ordered MgTe0.5S0.5 (Pm, monoclinic) was studied in GGA-PBEsol, where its ε(0) equals 7.9.
Within r²SCAN, CsCl3 (R-3m, rhombohedral) is found to have an ε(0) of 8.4.
Rb2InScS4 (P-3m1, trigonal) was studied in r²SCAN, where its ε(0) equals 12.5.
BaScGeF (P4/nmm, tetragonal) (ε_biax = +2% in the (110) plane) was studied in GGA-PBEsol (remark: doubtful), where its ε(0) equals 21.6.
Within GGA-PBEsol, LuAgSSe (R-3m) (+3% biaxial strain in the (11-20) plane, other dimensions held) (remark: doubtful) is found to have an ε(0) of 34.3.
Zn4SSe3 (I-42m) (-1% uniaxial strain along [001]) was studied in r²SCAN, where its ε(0) equals 9.2.
When unstrained Ca3WO6 (P21/c) is measured, the static permittivity is 15.3 (polycrystal, microwave dielectric measurement). Within GGA-PBEsol, double perovskite Ca3WO6 (shear strain of +0.75% between the [100] and [010] directions) is found to have an ε(0) of 26.8.
Within GGA-PBEsol, MgHfO3 (R32) is found to have an ε(0) of 17.4.
Within r²SCAN, CuAg2C3N3S3 (Cm, monoclinic) is found to have an ε(0) of 6.2.
As measured, unstrained CaO (Fm-3m) has a static permittivity of 11.8 (ceramic, at 1 MHz). Within GGA-PBEsol, rock-salt CaO (Fm-3m, cubic) (ε_biax = -1.6% in the (111) plane) is found to have an ε(0) of 14.8.
Within GGA-PBEsol, Hg2SiSe2S2 (P1, triclinic) (remark: doubtful) is found to have an ε(0) of 16.1.
As measured, Ga2O3 (alpha, corundum, R-3c) has a static permittivity of 12.14 (film, in the basal plane, 300 K, infrared ellipsometry with LST relation). Within r²SCAN, α-Ga2O3 (R-3c, rhombohedral) (ε_biax = -2.4% in the (10-10) plane) is found to have an ε(0) of 13.3.
Within GGA-PBEsol, LaYV2O8 (I-4, tetragonal) is found to have an ε(0) of 17.9.
Within r²SCAN, CsNa2RhCl6 (R-3, rhombohedral) (pressure: 6 GPa) is found to have an ε(0) of 4.8.
Rb2SCl6 (Fm-3m, cubic) (uniaxially strained by +1% along [111], zero transverse strain) was studied in r²SCAN, where its ε(0) equals 7.9.
LaLu3O6 (R3, rhombohedral) was studied in GGA-PBEsol, where its ε(0) equals 17.8.